First-principles data

Calculations on rhombohedral Tl2ClBr in R-3m with PET-OMat-S (machine-learned potential) (remark: without LO-TO splitting) yield a highest zone-center phonon of 121 cm-1.

With PBE+U, we obtain for rhombohedral Mg7Gd13Co4 in R3m a volume of 26.2 Å³/atom.

Calculations on trigonal Cd3Zn3S5Te in P3m1 with r2SCAN meta-GGA yield a hole mass (harmonic mean over directions) of 0.318 m_e.

Calculations on IrSb3 in Im-3 (-1.6% uniaxial strain along [111]) with PBE0@PBE (remark: doubtful: the smearing may have much effect on the result) yield a theoretical smallest direct gap of 1.143 eV.

Calculations on monoclinic SnGeSi2O8 in C2/m with GGA-PBEsol yield an electron effective mass of 0.30 m_e.

Calculations on tetragonal Al5P3As2 in I-4m2 with PW91 yield a theoretical band gap of 1.48 eV.

With SevenNet-l3i5 (machine-learned potential), we obtain for Pb2GeSiO8 in Pmmm a volume of 11.6 Å³/atom.

With GGA-PBEsol, we obtain for monoclinic K2WO4 (potassium tungstate) in C2/m (at 3 GPa) a volume of 16.8 Å³/atom. Measurements on K2WO4 (C2/m) at ambient pressure find a volume of 18.36 Å³/atom (diffraction).